formula	space group	system	method	remark	result	lab value
fcc Cu	-	+1% biaxial strain in the (110) plane	GGA-PBEsol	-	average DOS within approximately ±0.2 eV of the Fermi level 0.301 states/eV per atom; average v_F 10.83 10⁵ m/s; unscreened plasma energy averaged over polarisation directions 9.028 eV; direction-averaged resistivity scaling figure of merit (ρ_0λ) 6.571 10⁻¹⁶ Ω m²; strain energy 2.217 meV per atom; mean in-plane stress σ_∥ (positive = tensile) 2.957 GPa	unstrained Cu (Fm-3m): plasma energy 9.04 eV (unscreened Drude value)
CdAg	I41/amd, tetragonal	-	MS1	-	average DOS within approximately ±0.2 eV of the Fermi level 0.267 states/eV per atom	-
wurtzite ZnO	-	-2.4% biaxial strain in the (10-10) plane	DD-r²SCANH	-	calculated E_gap 3.35 eV	unstrained ZnO (wurtzite, P63mc): band gap 3.37 eV (bulk)
InGaAs2	Cm	-0.75% biaxial strain in the (001) plane	MACE-MPA-0 (machine-learned potential)	-	min. optical phonon freq. at Γ (imag. as negative) 44.17 cm^-1	-
Al2AsSb	R3m, rhombohedral	-	TPSSh	-	calculated E_gap 1.18 eV	-
KGeSb	P3m1	-	HSE	-	calculated minimum direct energy gap 0.536 eV	-
Pt2Ni2CuRu3	Fmmm, orthorhombic	-2% biaxial strain in the (001) plane	GGA-PBEsol	-	cell volume per atom 12.7 Å³ per atom	-
Mn5As	Cmmm, orthorhombic	on the lattice of Co5As	MACE-MPA-0 (machine-learned potential)	without LO-TO splitting	highest optical phonon frequency at Γ 219 cm^-1	-
InGa4Sb5	R3m, rhombohedral	+2.4% biaxial strain in the (0001) plane	SG4	-	cell volume per atom 30.6 Å³ per atom	-
Zr3SnH	Pm-3m, cubic	-	LDA	-	average DOS within approximately ±0.2 eV of the Fermi level 1.101 states/eV per atom	-
Y2AsPSe8	C2, monoclinic	-	rVV10	-	mean distance d_avg of the 6 nearest atoms from the Y site 2.974 Å	-
GaGeIO6	P312, trigonal	-	r²SCAN	doubtful: two programs disagree under PBEsol	min. optical phonon freq. at Γ (imag. as negative) -80.15 cm^-1	-
MgGeN2	R-3m, rhombohedral	+3% biaxial strain in the (10-10) plane, other dimensions held	N12	-	strain energy 23.39 meV per atom; mean in-plane stress σ_∥ (positive = tensile) 12.95 GPa	-
Z phase (TaCrN)	-	+1.5% biaxial strain in the (001) plane, other dimensions held	GGA-PBEsol	-	average DOS within approximately ±0.2 eV of the Fermi level 0.382 states/eV per atom; strain energy 13.01 meV per atom; mean in-plane stress σ_∥ (positive = tensile) 12.10 GPa	-
SrPb2SnTe4	P4/mmm, tetragonal	-	HSE	-	cell volume per atom 34.8 Å³ per atom	-
Mg3ZnO4	Cmmm, orthorhombic	at 6 GPa	rigid-ion Morse (force field)	-	cell volume per atom 9.1 Å³ per atom	-
ScPdSi	P-6m2, hexagonal	-	r²SCAN+rVV10	-	c-axis resistivity–mean free path product 12.23 10⁻¹⁶ Ω m²	-
LaRhNiZn	R3m, rhombohedral	-	GGA-PBEsol	-	E_f -0.43 eV atom⁻¹	-
wurtzite-kesterite Ag2ZnSiS4	-	+1.5% biaxial strain in the (010) plane	GGA-PBEsol	-	cell volume per atom 20.4 Å³ per atom	-
ZnS	P3m1	-	HSE06+BSE	-	real part of the complex refractive index at 589 nm with excitonic effects 2.551	ZnS (zincblende, F-43m): refractive index 2.3
BaAl2Te4	P4/nbm	-	HSE	-	calculated E_gap 2.33 eV	-
Au3In	Pm-3m, cubic	-	HSE	-	average DOS within approximately ±0.2 eV of the Fermi level 0.257 states/eV per atom; average v_F 14.87 10⁵ m/s	-
Pb5S4Te	R-3m	+1% biaxial strain in the (11-20) plane	PBE0	-	calculated E_gap 1.42 eV	-
LaMnSi	P4/nmm, tetragonal	-	GGA-PBEsol	-	average DOS within approximately ±0.2 eV of the Fermi level 0.785 states/eV per atom; spin polarization near the Fermi level -65.05 %; max. atomic spin moment m_s 1.821 μB	ordered moment 3.27 μB (for Mn, at 1.4 K, by neutron diffraction, on a polycrystal)
Cd2Hg5Te7	R3m, rhombohedral	on the lattice of Mg2Hg5Te7	r²SCAN	-	average distance from each atom to its closest neighbor 2.831 Å; mean distance d_avg of the 4 nearest atoms from the Cd site 2.830 Å	-
MoAl2Cu	Pmmm, orthorhombic	-	r²SCAN	-	average DOS within approximately ±0.2 eV of the Fermi level 0.502 states/eV per atom; average v_F 5.457 10⁵ m/s; unscreened plasma energy averaged over polarisation directions 5.710 eV; direction-averaged resistivity scaling figure of merit (ρ_0λ) 9.318 10⁻¹⁶ Ω m²	-
NbAsP	P-1, triclinic	-	PET-MAD-S 1.6 (machine-learned potential)	-	cell volume per atom 17.3 Å³ per atom	-
Ba2Ra4As3I3	P-1, triclinic	-	r²SCAN+SOC	doubtful: it includes the strain energy of another functional's geometry	ΔE_mix vs. R-3m Ra2AsI and R-3m Ba2AsI 2.418 meV per atom	-
MnFeO3	R3, rhombohedral	-	r²SCAN	-	Voigt–Reuss–Hill shear modulus 76.12 GPa; E_VRH 202.2 GPa; second-order elastic constant C11 312.1 GPa; second-order elastic constant C12 159.7 GPa; second-order elastic constant C13 132.6 GPa; second-order elastic constant C33 292.3 GPa	-
Hf2Si	I4/mcm, tetragonal	+2% uniaxial strain along [110]	HSE	-	calculated E_gap 0.00 eV	-
Hf2TiTe6	P-3m1, trigonal	-	r²SCAN+D3(BJ)	-	cell volume per atom 29.5 Å³ per atom	-
WMoSn	I4/mmm	-	r²SCAN	-	min. optical phonon freq. at Γ (imag. as negative) 66.03 cm^-1	-